compound & symmetry & case & theory & average volume per atom [A^3/atom] & measured \\
\hline
Ru2PtNi & Cmmm & +2.4% biaxial strain in the (100) plane & DFT (LDA) & 13.3 & - \\
Zr$_2$AlO & P6$_3$/mmc, hexagonal & - & DFT-r2SCAN & 16.0 & - \\
CdHg$_4$Se$_2$Te$_3$ & R3m, rhombohedral & - & AM05 & 32.6 & - \\
scandium monotelluride (ScTe) & P6$_3$/mmc, hexagonal & - & PET-OMat-S (machine-learned potential) & 25.6 & volume = 24.71 Å³/atom (293 K, diffraction) \\
B$_2$PAs & P-4m2, tetragonal & -1.2% uniaxial strain parallel to [100] & DFT-r2SCAN & 12.5 & - \\
Li2InGaO4 & I-4 & - & DFT-PBEsol & 11.8 & - \\
CdCo$_3$Ge$_2$ & P6/mmm, hexagonal & - & MACE-MPA-0 (machine-learned potential) & 14.9 & - \\
PdNiSi$_2$ & Pmm2, orthorhombic & - & PET-OMat-S (machine-learned potential) & 13.0 & - \\
β-mercury sulfide & - & - & DFT-PBEsol & 25.4 & volume = 25.05 Å³/atom (diffraction) \\
Sc$_2$InAlN$_4$ & Pm, monoclinic & - & SevenNet-l3i5 (machine-learned potential) & 13.8 & - \\
ScAgSe$_2$ & P-42$_1$m, tetragonal & - & DFT (LDA) & 20.3 & - \\
Ti$_3$N & P6$_3$22, hexagonal & - & TM & 13.7 & - \\